[PBE] BTaSi₂ [R3m], 8 GPa: density of states within about 0.2 eV of the Fermi energy = 0.368 states/eV per atom, ⟨v_F⟩ = 5.889 10⁵ m/s
[PBEsol] Si₂C₃ [R3m]: density of states within about 0.2 eV of the Fermi energy = 0.099 states/eV per atom
[SCAN] YTe [P-6m2]: density of states within about 0.2 eV of the Fermi energy = 1.291 states/eV per atom, ⟨v_F⟩ = 2.838 10⁵ m/s
[LDA] CaF2-type PtGa₂, (001) plane strained biaxially by -0.8%: density of states within about 0.2 eV of the Fermi energy = 0.375 states/eV per atom, ⟨v_F⟩ = 10.63 10⁵ m/s, E(ε) − E(0) = 0.543 meV/atom, mean biaxial stress (tension positive) = -0.552 GPa
[RPBE] ScVC2 [R-3m], +2.4% biaxial strain in the (10-10) plane, other dimensions held: density of states within about 0.2 eV of the Fermi energy = 0.228 states/eV per atom, ⟨v_F⟩ = 4.141 10⁵ m/s
[PBEsol] TaW [Cmmm], under uniaxial strain of +3% in the [100] direction: density of states within about 0.2 eV of the Fermi energy = 0.701 states/eV per atom, ⟨v_F⟩ = 6.674 10⁵ m/s, E(ε) − E(0) = 10.73 meV/atom, stress along the uniaxial loading direction (positive for tension) = 7.338 GPa
[LDA] ScYTi₂O₆ [R32], 4.5 GPa: density of states within about 0.2 eV of the Fermi energy = 0.573 states/eV per atom, spin polarisation in the vicinity of the Fermi level = 32.21 %, largest on-site spin moment = 0.461 μB
[r²SCAN+D3(BJ)] AgInSe2 [I41/amd]: density of states within about 0.2 eV of the Fermi energy = 0.223 states/eV per atom
[r²SCAN+rVV10] GdYO₂ [R3m], (0001) plane strained biaxially by +2% (remark: doubtful): density of states within about 0.2 eV of the Fermi energy = 0.876 states/eV per atom, spin polarisation in the vicinity of the Fermi level = 0.12 %
[LDA] bcc Ti: density of states within about 0.2 eV of the Fermi energy = 2.006 states/eV per atom, ⟨v_F⟩ = 3.265 10⁵ m/s, orientationally averaged unscreened plasma frequency = 6.430 eV, product of resistivity and electron mean free path, averaged over directions = 4.495 10⁻¹⁶ Ω m², energy relative to hcp = 84.74 meV/atom; vs lab value: Ti (P63/mmc): plasma energy 2.52 eV (Drude fit by eye to infrared optical constants)
[rSCAN] YCuCoP₂ [I-4m2], under uniaxial strain of -1.5% in the [001] direction: density of states within about 0.2 eV of the Fermi energy = 0.327 states/eV per atom
[PBE] V₆FeNi [Pm-3]: density of states within about 0.2 eV of the Fermi energy = 0.884 states/eV per atom
[PBE] LiNiOS [R3m], at 4 GPa: density of states within about 0.2 eV of the Fermi energy = 0.596 states/eV per atom, ⟨v_F⟩ = 2.699 10⁵ m/s
[RPBE] TiVO₄ [Cmmm], under uniaxial strain of -1% in the [010] direction: density of states within about 0.2 eV of the Fermi energy = 0.522 states/eV per atom, spin polarisation in the vicinity of the Fermi level = 99.93 %, largest on-site spin moment = 0.956 μB
[r²SCAN] PtCuAl₂ [P2/m], (001) plane strained biaxially by +3%: density of states within about 0.2 eV of the Fermi energy = 0.319 states/eV per atom, ⟨v_F⟩ = 7.633 10⁵ m/s
[PBE] MgLaHg₂ [Fm-3m], +2% [110] uniaxial strain, lateral dimensions fixed: density of states within about 0.2 eV of the Fermi energy = 0.505 states/eV per atom, ⟨v_F⟩ = 7.094 10⁵ m/s, E(ε) − E(0) = 2.437 meV/atom, stress along the uniaxial loading direction (positive for tension) = 1.498 GPa
[r²SCAN] NiVS₄ [P-6m2]: density of states within about 0.2 eV of the Fermi energy = 0.497 states/eV per atom, spin polarisation in the vicinity of the Fermi level = -51.07 %, largest on-site spin moment = 0.775 μB
[PBE] YRu3Si2 [P6/mmm]: density of states within about 0.2 eV of the Fermi energy = 0.925 states/eV per atom
[PBE] Zr3NbC4 [R-3m], +1% biaxial strain in the (0001) plane: density of states within about 0.2 eV of the Fermi energy = 0.275 states/eV per atom, E(ε) − E(0) = 3.838 meV/atom, mean biaxial stress (tension positive) = 4.953 GPa
[AM05+SOC] Pb₂SbCl [P4/mmm]: density of states within about 0.2 eV of the Fermi energy = 0.286 states/eV per atom
[MS2] bcc Ta: density of states within about 0.2 eV of the Fermi energy = 1.332 states/eV per atom, ⟨v_F⟩ = 5.985 10⁵ m/s
[PBEsol] Ni4GeSi3 [Pm]: density of states within about 0.2 eV of the Fermi energy = 0.276 states/eV per atom
[LDA] rutile NbO₂: density of states within about 0.2 eV of the Fermi energy = 0.502 states/eV per atom
[rSCAN] SrHfCu₂Sb₄ [P4mm], 6 GPa: density of states within about 0.2 eV of the Fermi energy = 0.331 states/eV per atom
[r²SCAN+rVV10] Ga₂SbBr [P-6m2]: density of states within about 0.2 eV of the Fermi energy = 0.205 states/eV per atom
[MS2] LaAu [Cmcm], (001) plane strained biaxially by +1%: density of states within about 0.2 eV of the Fermi energy = 0.736 states/eV per atom, ⟨v_F⟩ = 4.409 10⁵ m/s
[r²SCAN] AgInAu2Sn [P3m1], at 6 GPa: density of states within about 0.2 eV of the Fermi energy = 0.285 states/eV per atom
[r²SCAN] PdAu [R-3m], +0.75% biaxial strain in the (10-10) plane: density of states within about 0.2 eV of the Fermi energy = 0.568 states/eV per atom, ⟨v_F⟩ = 5.593 10⁵ m/s
[r²SCAN] RuCo2Ni [P-6m2]: density of states within about 0.2 eV of the Fermi energy = 0.964 states/eV per atom, ⟨v_F⟩ = 3.025 10⁵ m/s, spin polarisation in the vicinity of the Fermi level = -16.66 %, largest on-site spin moment = 1.751 μB
[PBE] Ni₅Zn₄Si [P4/mmm]: density of states within about 0.2 eV of the Fermi energy = 0.384 states/eV per atom
[PBEsol] VNbCN [P3m1], (0001) plane strained biaxially by -1.5%: density of states within about 0.2 eV of the Fermi energy = 0.463 states/eV per atom, ⟨v_F⟩ = 3.740 10⁵ m/s, E(ε) − E(0) = 9.821 meV/atom, mean biaxial stress (tension positive) = -10.87 GPa
[LDA] Ta₃W₃N₄ [P4mm]: density of states within about 0.2 eV of the Fermi energy = 0.287 states/eV per atom